Computed values

Calculations on MoSTe in R3m (under biaxial strain of +3% in the (0001) plane) with GW (G0W0@PBE) yield a computed band gap of 0.5 eV. With LDA, we obtain for Ge8SSe7 in Pm (under biaxial strain of +2.4% in the (001) plane) an energy relative to the unstrained cell of 7.463 meV/atom and a mean in-plane stress, positive in tension of 2.390 GPa. Calculations on Na6S5O in P31m (-1.5% equibiaxial strain in (0001), other strain components zero) with CHGNet 0.3.0 (machine-learned potential) (remark: doubtful: it relaxed to a cell whose proportions differ from the given one's by over 8%) yield an energy relative to the unstrained cell of 1.344 meV/atom and a mean in-plane stress, positive in tension of -0.650 GPa. With PET-MAD-S 1.6 (machine-learned potential), we obtain for TaAs in P63mc a volume of 19 Å³/atom. Calculations on TaMoSeTe3 in P-3m1 with RPBE (remark: doubtful: it includes the strain energy of another functional's geometry) yield a formation energy of -0.3 eV/atom. With revTPSS, we obtain for HfAgGa2 in P4/mmm (+3% equibiaxial strain in (001), other strain components zero) a density of states within about 0.2 eV of the Fermi level of 0.344 states/eV per atom and a mean Fermi velocity of 6.864 10⁵ m/s. Calculations on HfZrSnS6 in P3m1 (under biaxial strain of +0.75% in the (0001) plane) with PET-OMat-S+D3(BJ) (machine-learned potential) yield a volume of 22 Å³/atom. With PBE, we obtain for Cu2In2Se3S in C2 (-0.8% uniaxial strain along [010]) an energy relative to the unstrained cell of 0.224 meV/atom. With MACE-MPA-0 (machine-learned potential), we obtain for Lu2Ga2AlN5 in I4mm a lowest optical phonon at the zone centre (negative if imaginary) of -284.1 cm⁻¹. Calculations on a nanosheet of Ta4MoS10 with LDA yield a work function of 6.2 eV. With PBEsol, we obtain for AlTaP2Cl2 in P2/m a formation energy of -0.4 eV/atom. Calculations on TiGeO4 in Pmmm (+2% uniaxial strain along [100]) with PBE yield a computed band gap of 1.2 eV. Calculations on ZnBi5 in P-62m (under 6 GPa) with PBEsol yield a lattice constant a of 5.791 Å, a lattice constant c of 5.356 Å, a density of 11.85 g/cm³, a mean distance to the nearest neighbour of 3.211 Å and a mean distance from the Zn site to its 12 nearest neighbours of 3.285 Å. Calculations on B27 TiSi (under biaxial strain of -0.75% in the (001) plane) with PBE yield a volume of 15 Å³/atom. Measurements on unstrained C (diamond, Fd-3m) find an electron mass of 0.386 m_e (single crystal, conductivity, time-resolved cyclotron resonance). With LDA, we obtain for lonsdaleite (C) (under biaxial strain of +1% in the (0001) plane) a mean electron effective mass of 0.38 m_e. Calculations on ZnHgSeTe in R3m with PBEsol yield a shear modulus (Hill average) of 17.05 GPa, a Young's modulus (Hill average) of 45.77 GPa, an elastic constant C11 of 70.64 GPa, an elastic constant C12 of 34.50 GPa, an elastic constant C13 of 34.66 GPa and an elastic constant C33 of 88.86 GPa. Calculations on YMnAs2 in P4/nmm with LDA yield a net magnetic moment of 0.4 μB/atom. Calculations on a nanosheet of MnBi2Te4 with PBEsol yield a largest spin moment on one atom of 4.050 μB. Calculations on a nanosheet of MnFeP2S6 with r2SCAN yield a net magnetic moment of 0.9 μB/atom. Calculations on LuCuPI in P3m1 with PBEsol yield a formation energy of -0.6 eV/atom. With r²SCAN+rVV10, we obtain for Cr3Mn3Zn2C2 in P-4m2 (under biaxial strain of -0.75% in the (110) plane) a net magnetic moment of 1.6 μB/atom. Calculations on Cd3STe2 in Cm (under biaxial strain of +1.2% in the (001) plane) with PBE yield an energy relative to the unstrained cell of 1.753 meV/atom and a mean in-plane stress, positive in tension of 0.799 GPa. With LDA, we obtain for Ti5NiBSi2 in Amm2 (under biaxial strain of +1% in the (001) plane) a density of states within about 0.2 eV of the Fermi level of 0.952 states/eV per atom. In the lab, In2O3 (R-3c) shows a volume of 12.61 Å³/atom (diffraction). Calculations on corundum-type In2O3 with BLYP yield a volume of 14 Å³/atom.